First-principles data

Al$_{2}$InN$_{3}$ (Cmc2$_{1}$)
functional: r2SCANh
remark: without LO-TO splitting
highest zone-center phonon: 732 cm⁻¹

half-Heusler PdLuSb
functional: r²SCAN
density: 9.79 g/cm³
energy above competing phases: -171 meV/atom
cohesive energy: 4.81 eV/atom

MgHgTe2 (P-4m2)
functional: r2SCAN+rVV10
lattice thermal conductivity along a at 300 K by the Boltzmann equation in r2SCAN: 1.30 W/(m K)
lattice thermal conductivity along b at 300 K by the Boltzmann equation in r2SCAN: 1.30 W/(m K)
lattice thermal conductivity along c at 300 K by the Boltzmann equation in r2SCAN: 0.88 W/(m K)
free path beyond which half of the heat is carried at 300 K by the Boltzmann equation in r2SCAN: 10.6 nm
mean lattice thermal conductivity with one isotope of each element at 300 K by the Boltzmann equation in r2SCAN: 1.17 W/(m K)
share of the heat-carrying phonons' scattering that is by four-phonon collisions at 300 K by the Boltzmann equation in r2SCAN: 37.7 %

tetragonal Y$_{2}$Ge$_{2}$O$_{7}$ (101) surface
functional: r²SCAN
remark: perhaps lowered by a distortion
surface energy: 1.22 J/m²

GaNiCe (P-62m)
functional: r²SCAN
formation energy: -0.60 eV per atom

Dy$_{3}$Pr$_{2}$Si$_{4}$ (11-3) surface (P2$_{1}$/c)
functional: r²SCAN
work function: 3.18 eV

CdAsP (112) surface (I2$_{1}$2$_{1}$2$_{1}$)
functional: r²SCAN
surface energy: 0.56 J/m²

Bi$_{2}$SeS$_{2}$ (R-3m)
functional: derived from AMSET without the carriers' screening of phonons (r2SCAN's bands fitted to HSE06's, with spin-orbit coupling), and from the phonons' Boltzmann equation (r2SCAN+rVV10)
peak figure of merit with electrons at 300 K for the calculated lattice: 0.0381

Cu$_{5}$Ge$_{3}$ (P6$_{3}$/mcm)
functional: r2SCAN+rVV10
volume: 13.8 Å³ per atom

InY$_{4}$Te$_{3}$ (Cmmm)
functional: r²SCAN
width of the hyperbolic range of photon energy: 0.00 eV
chroma C*: 6
lightness L*: 65
redness a*: 1
yellowness b*: 6
least plasma energy over polarisations: 3.26 eV

CuCoHf$_{2}$Ge$_{2}$ (P2$_{1}$/m)
functional: r²SCAN
bulk modulus: 156 GPa

HfCs$_{2}$Cl$_{4}$F$_{2}$ (C2/m)
functional: r2SCAN+rVV10
volume: 28.7 Å³ per atom

weberite Ca$_{2}$Sb$_{2}$O$_{7}$
functional: r²SCAN
density: 5.17 g/cm³
energy above competing phases: -81 meV/atom
cohesive energy: 5.01 eV/atom

Ta$_{3}$YO$_{9}$ (P2$_{1}$/m)
functional: HSE06
volume: 11.6 Å³ per atom

Cd$_{3}$Mg$_{2}$TeS$_{4}$ (I-4m2)
functional: r²SCAN
density: 4.10 g/cm³
energy above competing phases: 42 meV/atom
cohesive energy: 3.14 eV/atom

Fe6Ga2C (P4/mmm)
functional: r²SCAN
width of the hyperbolic range of photon energy: 0.00 eV
chroma C*: 4
lightness L*: 76
redness a*: 2
yellowness b*: 3
least plasma energy over polarisations: 1.78 eV

Ga$_{4}$CaO$_{7}$ (201) surface (C2/c)
functional: r²SCAN
surface energy: 1.19 J/m²

ScInS3 (R3c)
functional: r²SCAN
density: 3.90 g/cm³
energy above competing phases: 45 meV/atom
cohesive energy: 4.49 eV/atom

Ta$_{4}$Sr$_{5}$O$_{15}$ (P-3c1)
functional: r²SCAN
bulk modulus: 138 GPa

SnO (Cmce)
functional: TASK
computed band gap: 2.38 eV
experiment: SnO (P4/nmm): band gap = 0.7 eV (indirect, approximate)

SnBeAg$_{2}$Te$_{4}$ (I-4)
functional: r²SCAN
computed band gap: 0.68 eV

NbBr$_{4}$ (C2/m)
functional: r2SCAN+rVV10
magnetic moment: 0.00 μB per atom

BiScO4 (P2/c)
functional: HSE06
electronic permittivity: 4.70
lowest optical vibration at Γ: 120 cm⁻¹
highest vibration at Γ, with the longitudinal shift: 722 cm⁻¹

TiZn$_{2}$ON$_{2}$ (P6$_{3}$mc)
functional: HSE06
computed least direct gap: 3.82 eV

Fe$_{2}$CeGeC (Cmcm)
functional: r²SCAN
computed band gap: 0.00 eV

Li2Cu3 (I4/mmm), (101) surface
functional: r²SCAN
work function: 3.37 eV

beta′-MoO$_{3}$
functional: r2SCAN+U
magnetic moment: 0.00 μB per atom

Hf2PtCu (P21/m)
functional: r²SCAN
computed band gap: 0.00 eV

HgNi$_{2}$Tb$_{6}$ (Immm)
functional: r²SCAN
formation energy: -0.36 eV per atom

ordered Hf$_{0.5}$Zr$_{0.5}$Tc (Fm-3m)
functional: Eliashberg theory (on r2SCAN's linear response, with PBEsol's spin-orbit correction)
product of λ and the phonons' mean square energy in r2SCAN, with any correction for spin-orbit coupling: 144 meV²
logarithmic mean energy of the phonons that couple in r2SCAN, with any correction for spin-orbit coupling: 17.6 meV

RhMn$_{2}$ (Cmcm)
functional: r²SCAN
bulk modulus: 135 GPa

ZnGa2O4 (Imma)
functional: r2SCAN+U
shear modulus: 88 GPa
Young's modulus: 231 GPa
experiment: ZnGa2O4 (Fd-3m): Young's modulus = 227 GPa (polycrystal)